O7 Ti2 V2 (C2/m), (010)-oriented surface, 4.3 Å film / HSE / maximum local spin moment: 1.574 Bohr magnetons
Co2P2O7 (C2/m) / LDA+U / maximum local spin moment: 2.667 Bohr magnetons
TlMnCl3 (Pnma) / optPBE-vdW / maximum local spin moment: 4.445 Bohr magnetons; vs experimental value: TlMnCl3 (phase not stated): ordered moment = 4.7 μB (for Mn, 4.2 K, neutron diffraction)
Cs2SrMnBr6 (P-3m1) / r²SCAN / maximum local spin moment: 4.620 Bohr magnetons
F1 Na1 O4 P1 Y1 (C2/m), Hf substitutional on Y, 1 in 4 / vdW-DF-cx (remark: doubtful: differences from other cells or methods may come from unequal k-meshes, smearings or other settings) / maximum local spin moment: 0.751 Bohr magnetons
Ni1 O8 Re2 (P-3m1) / LDA+U / maximum local spin moment: 1.688 Bohr magnetons
Cs1 S3 V1 (P-1), (100)-oriented surface, 10.3 Å film / HSE / maximum local spin moment: 1.313 Bohr magnetons
In6 S1 Se5 (P3m1), Zn substitutional on In (site 2 of 6), 1 in 18 / DD-RSH-CAM / maximum local spin moment: 0.132 Bohr magnetons
Fe1 O6 Sb2, slab model of the (100) surface, about 9 Å thick, with S for the outermost O / HSE / maximum local spin moment: 3.590 Bohr magnetons
F3 In1 Mn1 (Ama2), (010)-oriented surface, 13.5 Å film / r²SCAN (remark: not the ground state) / maximum local spin moment: 4.287 Bohr magnetons
Cu1 F4 Pb1 (C2/m) / GGA-PBEsol / maximum local spin moment: 0.690 Bohr magnetons
Am1 I2 (P21/c), (001)-oriented surface, 11.4 Å film / HSE / maximum local spin moment: 6.727 Bohr magnetons
Mo3ReS7Te (Pm) / HSE12s / maximum local spin moment: 0.612 Bohr magnetons
Cl6 Cr1 Rb1 V1 (P312), (11-20)-oriented surface, 6.2 Å film / DFT-LDA / maximum local spin moment: 3.703 Bohr magnetons
Fe3 Se4 (R-3) / HSE / maximum local spin moment: 2.796 Bohr magnetons; vs experimental value: Fe3 Se4 (monoclinic Cr3S4 type, C2/m): ordered moment = 2.27 μB (powder, for Fe, 4.2 K, neutron diffraction)
LiFePO4 (Cmcm) / PBEsol+SOC / maximum local spin moment: 3.605 Bohr magnetons / maximum absolute local orbital moment: 0.144 Bohr magnetons; vs experimental value: LiFePO4 (olivine, Pnma): ordered moment = 3.93 μB (single crystal, for Fe, 10 K, single-crystal neutron diffraction)